Simulation summary

crystal	symmetry	system	functional	remark	result	expt.
Sc₅In₂GaN₈	No. 8	+1.5% uniaxial strain along [100], other dimensions held	PBEsol	-	avg. NN distance r_NN 2.223 Å; minimum distance from N to its nearest neighbors 2.167 Å; distance from nitrogen to the furthest atom in its first coordination sphere 2.358 Å	-
Ga-II	No. 220	+1% biaxial strain in the (111) plane	r2SCAN	-	DOS near E_F (about ±0.2 eV) 0.370 states/eV per atom; strain energy -0.108 meV atom⁻¹; average in-plane normal stress (+ tensile, − compressive) 0.369 GPa	-
SrNi₄Ga₈	No. 139	-	PBE	-	largest local spin magnetic moment μ_spin 0.000 Bohr magnetons	-
Sc₂HfSiO₇	No. 8	-	RPBE	doubtful: it includes the strain energy of another functional's geometry	ΔE_f -3.1 eV atom⁻¹	-
HfZr₃S₈	No. 1	-2.4% uniaxial strain along [100]	CHGNet 0.3.0 (machine-learned potential)	-	strain energy 1.527 meV atom⁻¹; σ_uniaxial (tensile > 0) -0.912 GPa	-
δ-NbN	-	-	PBE	without LO-TO splitting	highest-frequency Γ mode without LO–TO splitting 355 1/cm	-
WS₂	No. 194	-	B3PW91	-	calculated band gap 1.9 eV	band gap = 1.4 eV (indirect, bulk)
InGaAl₂P₄	No. 8	-	SCAN	-	ΔE_f -0.6 eV atom⁻¹	-
Si₇C₄Ge₃	No. 160	-0.75% biaxial strain in the (0001) plane	PBE	-	DOS near E_F (about ±0.4 eV) 0.236 states/eV per atom; strain energy 1.232 meV atom⁻¹; average in-plane normal stress (+ tensile, − compressive) -1.601 GPa	-
PdCo3Ge2Si2	Pm	-	PBE	-	ΔE_f -0.4 eV atom⁻¹	-
Fe₂PdNi₉	No. 65	-	EAM (force field)	-	VRH shear modulus G 68.32 GPa; aggregate Young's modulus Y (VRH) 179.5 GPa; Poisson's ratio (Hill) 0.314; polycrystalline longitudinal sound velocity 5.266 km/s; aggregate shear-wave velocity V_S 2.744 km/s; Debye temperature Θ_D from the average sound velocity 406.4 K	-
ScFe₆Ge₆	No. 191	-	PBE	-	magnetization M 0.0 μ_B/atom	-
MnCdNF	No. 187	at 5 GPa	CHGNet 0.3.0 (machine-learned potential)	-	V/N 15 Å³ per atom	-
GaAl4As5	Imm2	+0.5% uniaxial strain along [001]	PBE	-	V/N 24 Å³ per atom	-
Li4Mg2PbSn	R-3m	-	SevenNet-l3i5 (machine-learned potential)	-	VRH shear modulus G 10.92 GPa; aggregate Young's modulus Y (VRH) 29.66 GPa; single-crystal elastic constant C11 58.17 GPa; single-crystal elastic constant C12 26.74 GPa; single-crystal elastic constant C13 20.49 GPa; single-crystal elastic constant C33 62.61 GPa	-
diamond cubic Si	-	-	PBEsol	-	calculated band gap 0.5 eV	band gap = 1.12 eV (adamantine, 300 K)
Be₃CdS₂Te₂	No. 160	-	r2SCAN	-	ΔE_f -0.7 eV atom⁻¹	-
ReGe₂	No. 139	-	PBEsol	-	V/N 15 Å³ per atom	-
VNbO₄	No. 14	spins alternating (001) planes	PBEsol	doubtful: it includes the strain energy of another functional's geometry	relative energy vs. FM start 132.1 meV per V atom	-
anatase TiO₂	No. 141	at 3 GPa	PBEsol	-	V/N 11 Å³ per atom	TiO2 (I41/amd) at ambient pressure: volume = 11.36 Å³/atom (diffraction)
face-centered cubic Au	-	at 2.5 GPa	EAM (force field)	-	V/N 18 Å³ per atom	Au (Fm-3m) at ambient pressure: volume = 16.96 Å³/atom (diffraction)
SnGeTe₂	No. 8	+2.25% biaxial strain in the (001) plane	PBE	-	calculated band gap 0.3 eV	-
cubic perovskite SrNbO3	Pm-3m	-	MACE-MPA-0 (machine-learned potential)	-	polycrystalline longitudinal sound velocity 6.991 km/s; aggregate shear-wave velocity V_S 3.679 km/s; Debye temperature Θ_D from the average sound velocity 513.5 K	-
CaF2	Fm-3m	+3% uniaxial strain along [001]	r2SCAN+D3(BJ)	-	strain energy 4.972 meV atom⁻¹; σ_uniaxial (tensile > 0) 4.394 GPa	-
SiO₂	No. 141	-	MACE-MPA-0 (machine-learned potential)	-	ΔE relative to Fddd 248.9 meV atom⁻¹	-
TiTaCo₆	No. 123	+2% uniaxial strain along [100]	PBEsol	-	V/N 11 Å³ per atom	-
InGa₂AlSe₆	No. 146	-	PBEsol	-	V/N 22 Å³ per atom	-
NiMn	No. 166	-	PBEsol	doubtful	ΔE_f 0.1 eV atom⁻¹	-
Ba₂ZrSnO₆	No. 123	-	WC	-	calculated band gap 3.3 eV	BaZr0.5Sn0.5O3 (alloy, Pm-3m): band gap = 4.2 eV (UV-vis diffuse reflectance at room temperature)
TiAlO3	R3c	-	LDA	-	DOS near E_F (about ±0.2 eV) 0.512 states/eV per atom; spin polarization P close to the Fermi level 83.63 %; largest local spin magnetic moment μ_spin 0.856 Bohr magnetons	-
NbWCN	No. 156	-	r2SCAN	doubtful: it includes the strain energy of another functional's geometry	ΔE_f -0.7 eV atom⁻¹	-
AlN	F-43m	+2% biaxial strain in the (111) plane	PBEsol	-	a 4.426 Å; crystallographic density D_x 3.142 g/cm³; avg. NN distance r_NN 1.900 Å; minimum distance from N to its nearest neighbors 1.900 Å; distance from nitrogen to the furthest atom in its first coordination sphere 1.922 Å; (111) out-of-plane strain -0.724 %	unstrained AlN (hexagonal, P63mc): density = 3.26 g/cm³ (theoretical); unstrained AlN (zincblende, F-43m): a = 4.38 Å (metastable polytype)